First-principles data

When a sheet of CdPTe3 in R-3 (2 layers) is calculated with rev-vdW-DF2, the ionization energy is 5.3 eV.

When a (10-10)-oriented surface of manganese niobium carbide (MnNbC2) in P6_3/mmc, no. 194 (12.2 Å thin film) is calculated with r2SCAN (remark: doubtful: it includes the strain energy of another functional's geometry), the E_surf is 2.1 J/m^2.

We ran PBE on a neutral vacant copper site (Va_Cu) in copper chromium sulfide (CuCr2S4) in I4_1/amd, no. 141 (simulation box of 28 atoms) and found that its electronic density of states near the Fermi level (within about 0.4 eV) is 0.450 states/eV per atom, its spin polarisation near the Fermi level is 79.92 %, its total spin moment per cell is 19.18 Bohr magnetons and its largest on-site spin moment is 2.467 Bohr magnetons.

We ran PBEsol on the (11-20) surface of Hf2Zr2CN3 in R3m (8.1 Å film) and found that its electronic density of states near the Fermi level (within about 0.2 eV) is 0.419 states/eV per atom.

We ran HSE06@PBE on BiSb3SeSTe4 in Cm, no. 8 (remark: doubtful: the step to a band edge, which was taken from another method's bands, may not hold here) and found that its calculated bandgap energy is 0.0 eV.

When ordered Al0.75Ga0.25As in Pm-3m, no. 221 is calculated with PET-OMAD-S (machine-learned potential), the bulk elastic modulus is 83 GPa.

When a (001)-oriented surface of palladium selenide (Pd4Se) in P-42_1c, no. 114 (8.5 Å thin film) is calculated with r2SCAN+rVV10 (remark: doubtful: it includes the strain energy of another functional's geometry), the E_surf is 1.6 J/m^2.

We ran PBEsol on a (100)-oriented surface of silver titanium sulfide (Ag4TiS4) in I-42m, no. 121 (5.9 Å thin film) and found that its calculated min. direct gap is 1.427 eV.

We ran MACE-MPA-0 (machine-learned potential) on strontium calcium lead oxide (SrCa2PbO) in P4/mmm, no. 123 and found that its elastic-constant Debye temperature T_D is 298.6 K.

When barium palladium bismuth arsenide (Ba2Pd4Bi3As) in I4mm, no. 107 is calculated with PBEsol, the electronic density of states near the Fermi level (within about 0.4 eV) is 0.576 states/eV per atom.

When the (0001) surface of Y2O3 in R-3c (10.0 Å film) is calculated with LDA, the ionization energy is 3.9 eV.

We ran r2SCAN on a (11-20)-oriented PdCoO2 delafossite surface (8.4 Å thin film) and found that its WF is 4.6 eV. When PdCoO2 (R-3m) is measured, the work function is 7.8 eV (single crystal, (0001) face, scanning tunnelling microscopy).

We ran LDA on intermetallic Cu3Ir in Pm-3m, no. 221 and found that its enthalpy of formation is 0.1 eV/atom.

When the (110) surface of beta1-Cu3Al in Fm-3m (8.3 Å film) is calculated with PET-MAD-S 1.6 (machine-learned potential), the E_surf is 1.6 J/m^2.

When intermetallic TiAl in Pmmm, no. 47 is calculated with PBEsol, the lattice parameter a is 3.034 Å, the lattice constant b is 3.780 Å, the c-axis length is 8.525 Å, the crystallographic density D_x is 3.813 g/cm^3, the ⟨d_NN⟩ is 2.807 Å and the shortest nearest-neighbor distance is 2.804 Å. Measurements on TiAl (P4/mmm) find a density of 3.91 g/cm³.

When a neutral vacant oxygen site (Va_O) (next to 1 Si and 2 Sn) in ordered Sn0.5Ge0.25Si0.25O2 in Cmmm, no. 65 (simulation box of 24 atoms) is calculated with LDA, the calculated largest E_g near the Fermi energy is 1.169 eV and the calculated HOMO-LUMO energy gap ΔE_HL is 1.169 eV.